DFT results

InGaZnO4 in the amorphous phase, O atom (bonded to 2 In and 1 Zn at 1.91 to 2.10 Å), pristine, quenched model 6 / HSE06 on r²SCAN geometries (remark: such values missed their lab check; a learned potential made the glass) / ¹⁷O quadrupole coupling C_Q (eQV_zz/h): 5.67 MHz
(001)-oriented monoclinic HfO2 on amorphous SiO2, Hf atom (bonded to 6 O at 2.10 to 2.52 Å and 1 Hf at 3.81 Å; 1.9 Å from the defect's centre; 1.4 Å into the monoclinic HfO2 from the interface) at an O vacancy (charge -1; spin moment 1 μB; 1.5 Å into the monoclinic HfO2 from the interface) in a stack / hybrid DFT (HSE06) (remark: one small model of the interface) / ground-state Hf partial charge from intrinsic atomic orbitals: 1.05 e
hydrogenated amorphous carbon with 36 atomic percent hydrogen (simulated as C96H54), one Ne atom, at the bottleneck of one simulation cell, centered 1.65 Å from the nearest atom of the unperturbed glass, shortest guest–host contact Ne···H 1.85 Å / PBE0-D3(BJ) on r²SCAN+rVV10 geometries (remark: not checked against measurements; the glass is a bond-switching model) / energy barrier for permeation from the gas phase to the highest saddle point on the most favourable path through the glass: 0.87 eV / ETS − E_min for diffusion (TS: highest point of the easiest path through the glass, min: lowest-energy site): 0.91 eV
4H-SiC, interstitial Ni (Ni_i), 4H polytype, charge +1, spin 1/2, about Cs symmetry, nucleus: C with 4 Si at 1.85 to 2.06 Å and 1 Ni at 1.90 Å, 1.9 Å from the atom with the most spin / PBEsol on HSE06 geometries / ¹³C Fermi contact term a: 8.69 MHz / axial component b of the carbon-13 hyperfine tensor (A∥ = a + 2b): 13.2 MHz / integrated spin magnetization in the atom's Voronoi volume: 0.135 electrons
Cu(210) surface [Fm-3m], stepped surface with (110) terraces, unreconstructed / DFT (PBEsol) (remark: not checked against measurements) / E_vac − EF: 4.41 eV; vs expt.: work function 4.37 eV ((210) face)
Si, vacancy–Ga defect pair (VSi–GaSi), overall spin moment 0 μB when the defect charge is +1, 1 μB when it is 0 / DFT (r2SCAN) (remark: such energies were too low in their lab check) / vertical PL energy, conduction band electron captured by the defect at q = +1: 0.58 eV / Franck-Condon photoionization energy for hole release from charge +1: 0.20 eV
the reaction Mo(PhMe)2(g) + 10 CH3OH(g) → Mo(s) + 10 CO(g) + 14 CH4(g) / ωB97M(2) with measured sublimation enthalpies (remark: the same calculation in ωB97M-V missed its lab check) / enthalpy of reaction at 298 K: -3.80 eV
alpha-quartz SiO2 [P3221], Cu on Si's site, charge +1, spin 2, about C2 symmetry, nucleus: Cu with 4 O at 1.74 to 1.99 Å, part of the defect and with the most spin / r²SCAN on HSE06 geometries (remark: a lower, rearranged state exists) / integrated spin magnetization in the atom's Voronoi volume: 0.946 electrons
rutile TiO2 [P42/mnm], Ti vacancy (VTi), charge 0, spin 1, about C1 symmetry, nucleus: O with 1 O at 1.21 Å, part of the defect and with the most spin / hybrid DFT (HSE06) (remark: the state is in doubt) / p-orbital spin population in the atom's PAW sphere: 0.885 electrons
the gas-phase dissociation SnMeBr → SnBr + CH3 / r²SCAN-D4//ωB97X-D3(BJ) (remark: not checked against measurements) / ΔE_diss(0 K): 2.14 eV
RhSi [Pnma], free-standing [010] nanowire (d = 0.47 nm), wire stoichiometry Rh2Si2, 4 atoms in the 1D unit cell / PBEsol on rescaled r²SCAN geometries / density of states at the Fermi level: 0.730 states/(eV atom)
neutral Zn atom interacting with a neutral Sb atom in vacuum, lowest unrestricted SCF solution located / scalar-relativistic LDA (remark: unlike r2SCAN's) / N↑ − N↓ at 0.35 Å separation: 3 / N↑ − N↓ at 2.4 Å separation: 1
Ru(0001) slab with an ordered (2×2) overlayer of O adatoms in threefold hcp positions (¼ monolayer), Cl atom (bonded to Zr) of intact adsorbed ZrCl4, coverage 0.99 × 10¹⁴ cm⁻² / r²SCAN on r²SCAN+rVV10 geometries / net Bader charge of the chlorine atom in the ground state: -0.60 e / Bader charge of Cl with the core hole (hole charge included): 0.03 e / number of electrons gained by the adsorbate on core-hole formation from Bader analysis, which overestimates the charge transfer: 0.71
surface dissociation step AlClF* + * → AlF* + Cl* on Al/Co-terminated CoAl(110) / optB88-vdW//rev-vdW-DF2 (remark: the same calculation in rev-vdW-DF2 missed its lab check) / activation energy from the adsorbed reactant: 0.20 eV
gaseous TeO2F2, name: difluorodioxotellurium / ωB97X-D3(BJ) / Hirshfeld charge q(Te): 0.98 e / charge on each oxygen atom by Hirshfeld partitioning: -0.33 e / charge on each fluorine atom by Hirshfeld partitioning: -0.15 e
near-interface V_O, SiO2 on the polar faces of GaN, interface 2 between GaN (N face, (000-1)) and amorphous SiO2, 1.4 Å into the SiO2, 2 Si nearest neighbours / TASK (remark: one site in one model; shallow levels aren't counted; includes a wider rearrangement of the stack) / most stable defect charge state with the Fermi energy at the valence-band maximum of GaN: 2 e / favored charge state under n-type-limit conditions, EF = EC of GaN: 0.00 e
N-doped amorphous In-Zn-O (one N_O, In:Zn = 1:1), O site originally coordinated by Zn (1.93 Å) and three In (2.11, 2.13 and 2.62 Å) / hybrid DFT (HSE06) (remark: a learned potential made the glass; not checked against measurements, and a related check on crystals missed; a single hole may be bound too weakly; one site in one model) / defect correlation energy U_eff: 0.03 eV
oxidative attack of H2O2 on the Si–Si bond of the SiGe model cluster SiH2(OH)-Si(SiH3)2GeH3 in aqueous solution, 3 additional explicit water molecules, 1 M etchant, stepwise oxidation / r²SCAN-D4/SMD//B3LYP-D4 (remark: this method missed its lab check; the change with temperature is unreliable) / log10(k_Eyring/s⁻¹) per bond at 80 °C with 1 mol/L etchant: 2.1
TiSi [Pnma], random vacancies on the Ti sublattice, 3.1 defects per 100 lattice sites, i.e. 6% of the Ti sublattice / DFT (PBEsol) / RMS atomic displacement from lattice sites: 0.06 Å / largest principal strain against the perfect crystal at equal volume (in any cell, uncertain by up to 2 points): 0.5 %
the aqueous cleavage of the Si-O bond of Si(NHSiH3)(OSiH3)(OH)-OSiH3 (a cluster model of silicon oxynitride) by HF with H3O⁺, 3 further explicit waters, etchant at 1 mol/L, its parts already together, associative path / B3LYP-D4/C-PCM (remark: this method missed its lab check) / Gibbs free energy at 25 °C of the upper point relative to the lower point (points taken from the ωB97M-V barrier): 36.5 kJ mol⁻¹
amorphous Ga-Zn oxide (Ga:Zn = 5:1), Ga atom (neighbours O at 1.82, 1.83, 1.86 and 1.89 Å; nearest metal Ga at 2.90 Å; 4.24 Å from the defect) at an O vacancy holding one H (charge 0; as H on metal; the missing O was bonded to 2 Ga and 1 Zn; nearest metals Ga at 1.7 Å, Ga at 1.8 Å, Zn at 2.4 Å, Ga at 2.9 Å and Ga at 3.1 Å) / HSE06 on r²SCAN geometries (remark: not checked against measurements; a learned potential made the glass; this method's Ga and In couplings were 30 to 70% too small in two measured radicals; the isotropic part lacks core polarization; this form is never the stable one in HSE06) / ⁶⁹Ga isotropic HFC constant: 20.7 MHz / smallest-magnitude principal value of the ⁶⁹Ga hyperfine tensor: 18.7 MHz / intermediate-magnitude ⁶⁹Ga A-tensor principal component: 19.3 MHz / largest-magnitude principal value of the ⁶⁹Ga hyperfine tensor: 24.0 MHz
amorphous HfO2 with 6.7 OH per nm², reaction Mo(C6H6)2 → Mo(C6H6)* + C6H6, 1.19 nm² cell / rev-vdW-DF2//r²SCAN+rVV10 (remark: not checked against measurements; a structure isn't fully relaxed; one patch of a glass that a learned potential made) / ΔE, separated reactants → adsorbed products: 0.47 eV / reaction energy including product desorption, relative to the separated reactants: 0.92 eV
splitting of CCCCC* into CCC* and C2* on the tetragonal MoSi2(112) surface with silicon as the outermost layer / RPBE//rev-vdW-DF2 (remark: the surface itself rearranges) / activation energy from the adsorbed reactant: 1.94 eV
hexagonal La2O3, O vacancy (VO), ground-state structure at each charge state q / hybrid DFT (HSE06) (remark: not checked against measurements) / lowest eigenvalue of the elastic dipole tensor in charge state 0 (positive for lattice expansion): 5.0 eV / second-largest principal component of the elastic dipole tensor for charge state 0 (positive if the defect expands the lattice): 5.8 eV / largest eigenvalue of the defect force-dipole tensor at charge 0 (positive when the defect expands the lattice): 5.8 eV